{"formula": "rock-salt GaN", "sg": "Fm-3m", "case": "-3% biaxial strain in the (111) plane", "expt.": "unstrained GaN (P63mc): volume 11.52 Å³/atom (diffraction)", "xc": "PET-OMat-S+D3(BJ) (machine-learned potential)", "volume [Å³/atom]": 9.1}
{"formula": "Ra2SeF2", "sg": "I4/mmm", "xc": "MS-PBEl", "volume [Å³/atom]": 27.2}